Compound & Symmetry & Case & measured & Theory & Remark & Volume [Å³/atom] \\
\hline
copper germanium selenide & Cmc2_1, #36 & -1% biaxial strain in the (010) plane & unstrained Cu2GeSe3 (Cc): volume = 21.48 Å³/atom (293 K, diffraction) & HSE06 hybrid DFT & - & 21.6 \\
Rb2 Sn1 Te4 Zn1 & I-42m, #121 & -1% uniaxial strain along [001] & - & r2SCAN meta-GGA & - & 35.8 \\
S1 Si1 U1 & P4/nmm, #129 & - & volume = 19.59 Å³/atom (diffraction) & r2SCAN meta-GGA & doubtful & 20.3 \\
tetragonal SrC2 & I4/mmm & - & volume = 19.09 Å³/atom (diffraction) & MACE-MPA-0+D3(BJ) (machine-learned potential) & - & 18.5 \\
C2 Cu1 V5 & Immm, #71 & - & - & PET-MAD-S 1.6 (machine-learned potential) & - & 11.1 \\
I1 In2 Li1 Te3 & Cm, #8 & - & - & PET-OMAD-S (machine-learned potential) & - & 35.1 \\
Cr1 Hf1 N4 Ti2 & Cmmm, #65 & +0.5% uniaxial strain along [010] & - & PET-OMat-S (machine-learned potential) & - & 9.9 \\
Ca1 Pb1 Sn1 Sr1 Te4 & P2/m, #10 & +3% uniaxial strain along [010] & - & GGA-PBEsol & - & 33.7 \\
RbMnTe2 & I-4m2 & - & - & PET-OMat-S (machine-learned potential) & - & 35.3 \\
C1 Ge1 Si6 & Amm2, #38 & - & - & PET-MAD-S 1.6 (machine-learned potential) & - & 17.6 \\
Cs3 F1 O4 & I4/mmm, #139 & at 4 GPa & - & r2SCAN meta-GGA & - & 21.2 \\
Co1 Cu8 Pt4 Ru1 & P2/m, #10 & - & - & MACE-MPA-0 (machine-learned potential) & - & 13.3 \\